[DFT (PBE)] trigonal Sc-Hf-Cr compound ScHfCr4 (No. 164): largest atomic spin magnetic moment = 0.000 Bohr magnetons
[AM05] tetragonal La2FeScO6 (lanthanum iron scandium oxide) (No. 123) (remark: doubtful): largest atomic spin magnetic moment = 2.216 Bohr magnetons
[PBEsol+U] monoclinic MnZnSe2 (manganese zinc selenide) (No. 12): largest atomic spin magnetic moment = 4.482 Bohr magnetons
[mBJ] rhombohedral Mn2HfTiO6 (manganese hafnium titanium oxide) (No. 146): largest atomic spin magnetic moment = 4.561 Bohr magnetons
[DFT (r2SCAN)] Sr3V2TlO8 (Aem2): largest atomic spin magnetic moment = 0.780 Bohr magnetons
[DFT (PBEsol)] tetragonal EuMnCoAs2 (europium manganese cobalt arsenide) (No. 119), +2.4% uniaxial strain along [110]: largest atomic spin magnetic moment = 6.663 Bohr magnetons, strain energy Es = 5.036 meV per atom, uniaxial stress (tension positive) = 4.178 GPa
[BLYP] rhombohedral YBiCr2O6 (yttrium bismuth chromium oxide) (No. 146), +1.2% biaxial strain in the (0001) plane: largest atomic spin magnetic moment = 2.802 Bohr magnetons
[DFT (PBE)] tetragonal Hf2NbTiO8 (hafnium niobium titanium oxide) (No. 111), -0.8% uniaxial strain along [001]: largest atomic spin magnetic moment = 0.708 Bohr magnetons, strain energy Es = 0.915 meV per atom, uniaxial stress (tension positive) = -3.068 GPa
[PBE+U] CsCrMo2O8 (P-3m1): largest atomic spin magnetic moment = 2.870 Bohr magnetons
[DFT-LDA] Cu2MnBr6 (copper manganese bromide), atomically thin sheet, +3% biaxial strain in its plane: largest atomic spin magnetic moment = 3.241 Bohr magnetons
[DFT (PBE)] tetragonal HfVO4 (hafnium vanadium oxide) (No. 115), at 20 GPa: largest atomic spin magnetic moment = 1.042 Bohr magnetons
[PBE+U] Cu3Fe2VO6 (P-3m1): largest atomic spin magnetic moment = 4.290 Bohr magnetons
[DFT (r2SCAN)] orthorhombic RbFeTa2O7 (rubidium iron tantalum oxide) (No. 26): largest atomic spin magnetic moment = 4.060 Bohr magnetons
[vdW-DF] monoclinic Li2Mn3NbO8 (lithium manganese niobium oxide) (No. 12): largest atomic spin magnetic moment = 3.534 Bohr magnetons
[DFT (r2SCAN)] monoclinic Ca2Ti4V2O13 (calcium titanium vanadium oxide) (No. 12): largest atomic spin magnetic moment = 1.810 Bohr magnetons
[DFT (r2SCAN)] monoclinic ScV4Cu3O12 (scandium vanadium copper oxide) (No. 12): largest atomic spin magnetic moment = 1.140 Bohr magnetons
[PBE+U] cubic Mn2O3 (manganese(III) oxide) (No. 206), +1.5% uniaxial strain along [001], other dimensions held: largest atomic spin magnetic moment = 4.014 Bohr magnetons [lab value: unstrained Mn2O3 (Pbca): ordered moment 4.2 μB (for Mn, 2 K, neutron powder diffraction)]
[LDA+U] rutile vanadium dioxide (No. 136), spins alternating (110) planes: largest atomic spin magnetic moment = 1.039 Bohr magnetons
[PBE+U] La2Cr2O7 (Cc): largest atomic spin magnetic moment = 2.230 Bohr magnetons
[DFT (PBE)] Zr2VRu3Si3 (Amm2), +5.4% shear strain between [100] and [010] (remark: doubtful: differences from other cells or methods may come from unequal k-meshes, smearings or other settings): largest atomic spin magnetic moment = 0.952 Bohr magnetons
[LDA+U] Ruddlesden–Popper potassium tetrafluoronickelate(II), +2.25% shear strain between [100] and [001]: largest atomic spin magnetic moment = 1.714 Bohr magnetons [lab value: unstrained K2NiF4 (K2NiF4 type, I4/mmm): ordered moment 2 μB (for Ni)]
[DFT (PBE)] cubic Gd-La-Pd compound GdLaPd4 (No. 216): largest atomic spin magnetic moment = 6.904 Bohr magnetons
[hybrid DFT (HSE06)] rock-salt TbSe (Fm-3m): largest atomic spin magnetic moment = 5.923 Bohr magnetons [lab value: ordered moment 7.5 μB (for Tb, 4.2 K)]
[AM05+U] rhombohedral Li3Fe3PdO8 (lithium iron palladium oxide) (No. 166), -1.6% biaxial strain in the (0001) plane: largest atomic spin magnetic moment = 4.269 Bohr magnetons